DFT results

3R-silver indium oxide
functional: PBEsol
remark: without LO-TO splitting
top zone-centre optical mode: 601 1/cm
expt.: highest zone-centre phonon 614 cm⁻¹ (3-layer polytype, powder, Raman)

ZrTaSiGe [Pmm2]
functional: PBE
near-Fermi-level density of states (DOS, window half-width ≈ 0.2 eV): 0.448 states/eV per atom

Sc6YN7 [R-3m]
functional: PBEsol
mass per unit volume: 4.681 g cm⁻³
mean NN distance: 2.255 Å
cell length a: 3.199 Å
c-axis length: 54.86 Å
average Y-site bond length (6 nearest neighbors): 2.350 Å

WPtS4 [P-6m2, No. 187], +2% (0001) biaxial strain, out-of-plane dimension fixed
functional: PBE+D3(BJ)
mean NN distance: 2.431 Å
min. W–1NN distance: 2.445 Å
distance from W to its farthest first-shell neighbor: 2.445 Å

Sb2SeTe2, 2D slab, +1.5% equibiaxial in-plane strain
functional: LDA
E(ε) − E(0): 3.383 meV per atom
mean in-plane stress (σ_xx + σ_yy)/2 (negative in compression): 1.216 N/m

SnGe2C3 [Cc], P1 order
functional: LDA
m_e*: 0.31 m_e

ordered Sc0.4In0.2Al0.4N [R3m, No. 160], R3m configuration, 12% heteroatomic pairs
functional: PET-OMat-S (machine-learned potential)
formation energy: -1.1 eV/atom

niobium pentoxide [Pbam, No. 55], (001) in-plane biaxial strain of -1.5%
functional: r2SCAN
volume per atom: 17 Å3/atom
expt.: unstrained Nb2O5 (C2/c): volume 11.91 Å³/atom (diffraction)

lead indium niobate [Amm2, No. 38], (100) in-plane biaxial strain of +1%
functional: PBE
m_e*: 0.78 m_e

RhAl2 [Fm-3m, No. 225]
functional: MS2
near-Fermi-level density of states (DOS, window half-width ≈ 0.2 eV): 0.476 states/eV per atom
mean Fermi speed: 8.129 10⁵ m/s

HfMoN2 [P-3m1, No. 164], (10-10) in-plane biaxial strain of -2%
functional: PW91
near-Fermi-level density of states (DOS, window half-width ≈ 0.2 eV): 0.303 states/eV per atom

scandium aluminate [C2/m, No. 12]
functional: PBEsol
mass per unit volume: 3.551 g cm⁻³
mean NN distance: 1.829 Å
cell length a: 12.60 Å
b lattice parameter: 3.116 Å
c-axis length: 5.840 Å
cell angle beta (conventional cell): 101.8 deg
expt.: ScAlO3 (perovskite, Pnma): density 4.28 g/cm³

Ta2O5 [Pmmn]
functional: revPBE
harmonic average of the effective mass of holes over crystal directions: 2.132 m_e

YNbO4 [P21], +2.25% uniaxial strain along [001], other dimensions held
functional: MACE-MPA-0 (machine-learned potential)
E(ε) − E(0): 4.613 meV per atom
uniaxial stress σ (positive in tension): 5.255 GPa

Fe2HfSi2 [Pbcm, No. 57], (100) in-plane biaxial strain of -1.5%
functional: PBE
volume per atom: 13 Å3/atom

molybdenum diselenide, 2D slab
functional: SCAN
computed electronic band gap: 1.6 eV

ordered GaSe0.5S0.5 [P3m1, No. 156]
functional: LDA
m_e*: 0.14 m_e

ordered Sn0.5Ge0.5N [Ima2, No. 46]
functional: r2SCAN
computed electronic band gap: 0.8 eV

Ta2MoLi [Fm-3m]
functional: r2SCAN
volume per atom: 16 Å3/atom

KScCd2F8 [Cm, No. 8], -1.5% uniaxial strain parallel to [010]
functional: MACE-MPA-0 (machine-learned potential)
E(ε) − E(0): 0.969 meV per atom
uniaxial stress σ (positive in tension): -1.073 GPa

NiCo5Pd2 [P3m1, No. 156]
functional: MACE-MPA-0 (machine-learned potential)
volume per atom: 12 Å3/atom

cubic perovskite silver tantalate
functional: PBEsol
mass per unit volume: 9.041 g cm⁻³
mean NN distance: 2.141 Å
cell length a: 3.955 Å
average Ag-site bond length (12 nearest neighbors): 2.797 Å
expt.: AgTaO3 (perovskite type): density 9.244 g/cm³ (X-ray cell volume)

Na3WN3 [Cc, No. 9], (010) in-plane biaxial strain of +1%
functional: MACE-MPA-0 (machine-learned potential)
volume per atom: 16 Å3/atom
expt.: unstrained Na3WN3 (Cc): volume 15.37 Å³/atom (293 K, diffraction)

TiSi2O6 [C222, No. 21]
functional: PBE
computed electronic band gap: 4.1 eV

ordered Si0.5Sn0.5 [Cm, No. 8]
functional: SCAN
near-Fermi-level density of states (DOS, window half-width ≈ 0.2 eV): 0.033 states/eV per atom

Al3GaN4 [Pm-3m]
functional: GW (G0W0 from PBE)
computed electronic band gap: 3.3 eV
expt.: Al0.75Ga0.25N (alloy, wurtzite, P63mc): band gap 5.25 eV (film, 300 K, deep-UV photoluminescence)

PbSi3Ge4 [P3m1, No. 156]
functional: PBE
remark: doubtful: it includes the strain energy of another functional's geometry
formation energy: 0.2 eV/atom

Ba2YCu3O8 [P4/mmm], -3% biaxial strain in the (001) plane
functional: r2SCAN
E(ε) − E(0): 26.02 meV per atom
mean in-plane stress (negative in compression): -11.73 GPa

LiCdVF6 [P-31c, No. 163]
functional: PBE+U
largest local spin magnetic moment μ_spin: 1.890 Bohr magnetons

Ta5Al2C3 [R-3m, No. 166], (0001) in-plane biaxial strain of -1%
functional: PBE
cell length a: 3.069 Å
c-axis length: 50.22 Å
mass per unit volume: 12.10 g cm⁻³
mean NN distance: 2.320 Å
min. Ta–1NN distance: 2.175 Å
distance from Ta to its farthest first-shell neighbor: 2.213 Å

B1 cerium monocarbide
functional: PBE
near-Fermi-level density of states (DOS, window half-width ≈ 0.2 eV): 0.860 states/eV per atom
mean Fermi speed: 3.033 10⁵ m/s

Ta4B3 [R3m, No. 160]
functional: r2SCAN
near-Fermi-level density of states (DOS, window half-width ≈ 0.2 eV): 0.490 states/eV per atom